With DFT (PBEsol), we obtain for Ge substituting for O (site 3 of 3) in In2Si2O7 [C2/m] (1 in 28) (remark: doubtful) a calculated widest DOS gap near the Fermi level E_F of 1.089 eV.
Calculations on RbGaBiH [P3m1] with HSE06 hybrid DFT yield a calculated widest DOS gap near the Fermi level E_F of 0.289 eV and a calculated energy of the lowest unoccupied state relative to the highest occupied state of 0.289 eV.
Calculations on Mo substituting for In in chalcopyrite AgInS2 [I-42d] (1 in 8) with M11 (remark: doubtful) yield a calculated widest DOS gap near the Fermi level E_F of 4.807 eV and a calculated energy of the lowest unoccupied state relative to the highest occupied state of 4.807 eV. Experiment gives undoped AgInS2 (chalcopyrite, I-42d) a band gap of 1.9 eV (298 K, low-temperature form).
Calculations on a Si-on-As substitution (site 1 of 3) in BaPt₄As₆ [C2/c] (8.33% Si-doped) with HSE06 hybrid DFT yield a calculated widest DOS gap near the Fermi level E_F of 0.319 eV and a calculated energy of the lowest unoccupied state relative to the highest occupied state of 0.000 eV.
Calculations on a neutral Ga vacancy in GaAl2As3 [Cmc21] (72-atom cell) with HSE06 hybrid DFT yield a calculated widest DOS gap near the Fermi level E_F of 1.216 eV, a total magnetic moment per cell of 3 Bohr magnetons and a maximum atom-resolved spin moment of 0.341 Bohr magnetons.
Calculations on a H-on-O substitution in cubic Y₂O₃ (site fraction 1/24) with r²SCAN+D3(BJ)-ATM yield a calculated widest DOS gap near the Fermi level E_F of 3.609 eV and a calculated energy of the lowest unoccupied state relative to the highest occupied state of 0.952 eV. Experiment gives undoped Y2O3 (Ia-3) a band gap of 5.6 eV (approximate).
With WC, we obtain for Li₂MgMnF₆ [R3] a calculated widest DOS gap near the Fermi level E_F of 3.154 eV and a calculated energy of the lowest unoccupied state relative to the highest occupied state of 3.154 eV.
Calculations on a Br-on-Cl substitution (site 2 of 3) in AgCl [R3m] (site fraction 1/12) with MS1 yield a calculated widest DOS gap near the Fermi level E_F of 1.567 eV and a calculated energy of the lowest unoccupied state relative to the highest occupied state of 1.567 eV. Measurements on undoped AgCl (NaCl structure, Fm-3m) find a band gap of 3.25 eV (indirect, at low temperature).
Calculations on CaInAlF6 [P312] with WC yield a calculated widest DOS gap near the Fermi level E_F of 4.303 eV and a calculated energy of the lowest unoccupied state relative to the highest occupied state of 4.303 eV.
With vdW-DF3-opt1, we obtain for a neutral He interstitial defect in RbAgSiF₆ [P312] (supercell size: 27 atoms) a calculated widest DOS gap near the Fermi level E_F of 3.301 eV and a calculated energy of the lowest unoccupied state relative to the highest occupied state of 3.301 eV.
Calculations on Cs2Pt3Se4 [Fmmm] with HSE06 hybrid DFT yield a calculated widest DOS gap near the Fermi level E_F of 2.272 eV and a calculated energy of the lowest unoccupied state relative to the highest occupied state of 2.272 eV.
With SCAN, we obtain for K₂NaCoN₆O₁₂ [Fm-3] a calculated widest DOS gap near the Fermi level E_F of 3.062 eV and a calculated energy of the lowest unoccupied state relative to the highest occupied state of 3.062 eV.
Calculations on a neutral S vacancy (site 3 of 3) in Pb₇S₅Se₂ [R-3m] (supercell size: 42 atoms) with HISS yield a calculated widest DOS gap near the Fermi level E_F of 0.581 eV and a calculated energy of the lowest unoccupied state relative to the highest occupied state of 0.581 eV.
With WC, we obtain for a neutral O vacancy (site 2 of 4) in Pb2HfTiO6 [Cm] (30-atom cell) a calculated widest DOS gap near the Fermi level E_F of 1.301 eV and a calculated energy of the lowest unoccupied state relative to the highest occupied state of 0.826 eV.
Calculations on a Tl-on-Cd substitution (next to 4 Se) in ordered Cd₀.₅Zn₀.₅Se₀.₇₅Te₀.₂₅ [Pm] (12.5% Tl-doped) with HSE06 hybrid DFT (remark: doubtful) yield a calculated widest DOS gap near the Fermi level E_F of 0.502 eV.
With HSE06 hybrid DFT, we obtain for Na substituting for Rb in RbKPdBr4 [Pmmm] (1 in 8) a calculated widest DOS gap near the Fermi level E_F of 2.693 eV and a calculated energy of the lowest unoccupied state relative to the highest occupied state of 2.693 eV.
With HSE06 hybrid DFT, we obtain for BeCdSe₂ [P-4m2] a calculated widest DOS gap near the Fermi level E_F of 2.475 eV and a calculated energy of the lowest unoccupied state relative to the highest occupied state of 2.475 eV.
Calculations on Al substituting for In in delafossite AgInO2 [R-3m] (1 in 7) with SCAN+rVV10 yield a calculated widest DOS gap near the Fermi level E_F of 0.789 eV and a calculated energy of the lowest unoccupied state relative to the highest occupied state of 0.789 eV. In the lab, AgInO2 (R-3m) shows an optical gap of 2.1 eV (from a Tauc plot, at an unstated temperature, by diffuse reflectance, on a powder).
With HSE06 hybrid DFT, we obtain for beta′-MoO₃ (remark: doubtful) a calculated widest DOS gap near the Fermi level E_F of 2.703 eV and a calculated energy of the lowest unoccupied state relative to the highest occupied state of 2.703 eV. In the lab, MoO3 (orthorhombic alpha-MoO3, Pnma) shows a band gap of 3.2 eV.
Calculations on a Re-on-In substitution (site 2 of 2) in gamma-InSe (site fraction 1/14) with GW (G₀W₀@r²SCAN) yield a calculated widest DOS gap near the Fermi level E_F of 0.819 eV and a calculated energy of the lowest unoccupied state relative to the highest occupied state of 0.819 eV. In the lab, undoped InSe (γ, R3m) shows a band gap of 1.25 eV (single crystal, 298 K, PL peak energy, exfoliated multilayer flake about 20 nm thick, photoluminescence).
With DFT (PBEsol), we obtain for an Al-on-Zn substitution (site 4 of 5) in ZnO [P3m1] (site fraction 1/15) a calculated widest DOS gap near the Fermi level E_F of 0.395 eV and a calculated energy of the lowest unoccupied state relative to the highest occupied state of 0.000 eV. When undoped ZnO (hexagonal) is measured, the band gap is 3.3 eV (4 K, direct).
With DFT (PBEsol), we obtain for Ag substituting for Zn (site 2 of 2) in CdHgZn2Te4 [R3m] (1 in 8) a calculated widest DOS gap near the Fermi level E_F of 0.251 eV and a calculated energy of the lowest unoccupied state relative to the highest occupied state of 0.000 eV.
Calculations on Cd2SSe [P3m1] with PBE0@PBE yield a calculated widest DOS gap near the Fermi level E_F of 2.253 eV and a calculated energy of the lowest unoccupied state relative to the highest occupied state of 2.253 eV.
With DFT (PBEsol), we obtain for a S-on-O substitution (site 2 of 4) in UI₂O₈ [P2₁/c] (site fraction 1/32) a calculated widest DOS gap near the Fermi level E_F of 1.393 eV and a calculated energy of the lowest unoccupied state relative to the highest occupied state of 1.393 eV.
Calculations on LiBaBi [P63/mmc] with OFR2 yield a calculated widest DOS gap near the Fermi level E_F of 0.763 eV and a calculated energy of the lowest unoccupied state relative to the highest occupied state of 0.763 eV.
With HSE06 hybrid DFT, we obtain for a neutral In vacancy (site 6 of 6) in ordered In₀.₇₅Ga₀.₁₂₅Al₀.₁₂₅N [Cm] (supercell size: 32 atoms) a calculated widest DOS gap near the Fermi level E_F of 0.639 eV, a calculated energy of the lowest unoccupied state relative to the highest occupied state of 0.639 eV, a total magnetic moment per cell of 3 Bohr magnetons and a maximum atom-resolved spin moment of 0.699 Bohr magnetons.
Calculations on a neutral Mg antisite on the Ni site in MgNiO₃ [R-3] (supercell size: 40 atoms) with DFT (PBEsol) yield a calculated widest DOS gap near the Fermi level E_F of 0.972 eV and a calculated energy of the lowest unoccupied state relative to the highest occupied state of 0.000 eV.
With r²SCAN+rVV10, we obtain for a S-on-Br substitution in Cs₂PdI₂Br₄ [I4/mmm] (site fraction 1/16) a calculated widest DOS gap near the Fermi level E_F of 0.332 eV and a calculated energy of the lowest unoccupied state relative to the highest occupied state of 0.332 eV.
Calculations on a neutral S vacancy (site 1 of 3) in ordered PbS₀.₇₅Se₀.₂₅ [P2/m] (supercell size: 32 atoms) with HSE06 hybrid DFT yield a calculated widest DOS gap near the Fermi level E_F of 0.331 eV and a calculated energy of the lowest unoccupied state relative to the highest occupied state of 0.331 eV.
Calculations on TiI₂O₇ [Cmc2₁] with DFT-LDA yield a calculated widest DOS gap near the Fermi level E_F of 2.379 eV and a calculated energy of the lowest unoccupied state relative to the highest occupied state of 2.379 eV.
With HSE06 hybrid DFT, we obtain for a neutral Cu interstitial defect in ScMnF₅ [C2/c] (supercell size: 28 atoms) a calculated widest DOS gap near the Fermi level E_F of 1.978 eV, a calculated energy of the lowest unoccupied state relative to the highest occupied state of 1.978 eV, a total magnetic moment per cell of 19 Bohr magnetons and a maximum atom-resolved spin moment of 4.421 Bohr magnetons.
Calculations on Sn₃O₄ [Pbam] with HSE06 hybrid DFT yield a calculated widest DOS gap near the Fermi level E_F of 1.684 eV and a calculated energy of the lowest unoccupied state relative to the highest occupied state of 1.684 eV. As measured, Sn3O4 (phase not stated) has an optical gap of 2.73 eV (microwave-hydrothermal flower-like microspheres).